First-principles data

Compound & Space group & System & Theory & Remark & Calculated bandgap energy [eV] & lab value \\
\hline
BaCaCuAg & Amm2 & using the BaCaAuAg cell parameters & hybrid DFT (HSE06) & - & 0.00 & - \\
CuAuCdSiTe4 & I-4 & - & hybrid DFT (HSE06) & - & 0.89 & - \\
MgScIrPb & F-43m & - & hybrid DFT (HSE06) & - & 0.43 & - \\
In$_{3}$GaP$_{3}$As & Amm2 & - & evGW0@r²SCAN & - & 1.30 & - \\
Cd$_{2}$Zn$_{2}$SeTe$_{3}$ & P3m1 & - & hybrid DFT (HSE06) & - & 1.07 & - \\
CdHOBr & P63mc & - & HISS & - & 3.48 & - \\
NbPtSi$_{2}$ & P4/nmm & using the NbNiSi$_{2}$ cell parameters & PBEsol+DMFT & - & 0.00 & - \\
BaZnO$_{2}$ & Cmcm & (001) plane strained biaxially by -1.5% & M06-SX & - & 4.37 & - \\
SiTe & Cmc2$_{1}$ & (010) plane strained biaxially by -1% & MN12-SX & - & 1.11 & unstrained SiTe (amorphous): optical gap 1.24 eV (mobility edge to mobility edge transition, pump-probe reflectivity) \\
NbS$_{2}$ & R-3m & under 1 GPa & DFT-LDA & - & 0.00 & NbS2 (P63/mmc) at ambient pressure: band gap 0 eV (a metal, no gap) \\
ZnAlBO4 & I-4 & +1.6% biaxial strain in the (001) plane, other dimensions held & DFT-LDA & - & 3.92 & - \\
La$_{2}$ScAlO$_{6}$ & R-3 & - & r²SCAN+rVV10 & - & 4.89 & - \\
β-Al$_{2}$TiO$_{5}$ & - & +1.5% biaxial strain parallel to (100), zero out-of-plane strain & DFT (PBEsol) & - & 3.05 & - \\
I$_{8}$BrCl$_{3}$ & P1 & (100) plane strained biaxially by -2.25% & HSE06+D3(BJ) & - & 2.33 & - \\
Zn2GeSiN4 & I-42m & -1% uniaxial strain along [001] & evGW0@r²SCAN & - & 3.60 & - \\
Sn$_{2}$Cd$_{2}$Se$_{3}$Te & Pm & using the Zn$_{2}$Cd$_{2}$Se$_{3}$Te cell parameters & hybrid DFT (HSE06) & doubtful & 0.24 & - \\
Al$_{3}$InSb$_{2}$Bi$_{2}$ & Fmm2 & - & SCAN0 & - & 1.30 & - \\
NbAu$_{4}$ & I4/m & uniaxial strain ε = -1.6% along [001] & hybrid DFT (HSE06) & - & 0.00 & - \\
MoRu$_{3}$Si$_{2}$ & P4/mmm & - & HSE12s & - & 0.00 & - \\
CsYIn$_{2}$Br$_{6}$ & R3 & - & evGW0@r²SCAN & - & 5.29 & - \\
ScYO$_{2}$ & R-3m & - & hybrid DFT (HSE06) & - & 0.00 & - \\
cubic perovskite KTaO$_{3}$ & - & +2% strain along the [111] axis, no transverse cell relaxation & GLLB-SC & - & 4.35 & unstrained KTaO3 (Pm-3m): band gap 3.5 eV (powder, diffuse reflectance) \\
WMoSe$_{4}$ & R3m & - & evGW0@r²SCAN & - & 1.47 & Mo0.5W0.5Se2 (monolayer, P63/mmc): optical gap 1.63 eV (monolayer, 12 K, photoluminescence) \\
Ti4C2GeSn & P-6m2 & - & PBEsol+DMFT & - & 0.00 & - \\
CsRbCd$_{2}$P$_{2}$ & P4mm & - & hybrid DFT (HSE06) & - & 1.18 & - \\
wurtzite GaAs & P63mc & - & HISS & - & 1.76 & GaAs (cubic, F-43m): band gap 1.35 eV \\
Ta$_{2}$Nb$_{2}$GeSi & P4mm & - & hybrid DFT (HSE06) & - & 0.00 & - \\
MgGeN$_{2}$O$_{8}$ & C2/m & - & DFT-LDA & - & 2.04 & - \\
Ti$_{4}$GaB$_{2}$S & P-6m2 & - & DFT (r2SCAN) & - & 0.00 & - \\
Ti$_{2}$Ru$_{3}$Al & P4/mmm & (001) plane strained biaxially by +1.2% & AM05 & - & 0.00 & - \\
TiCuAg & I4mm & - & hybrid DFT (HSE06) & - & 0.00 & - \\
TaNi & P4/mmm & - & HISS & - & 0.00 & - \\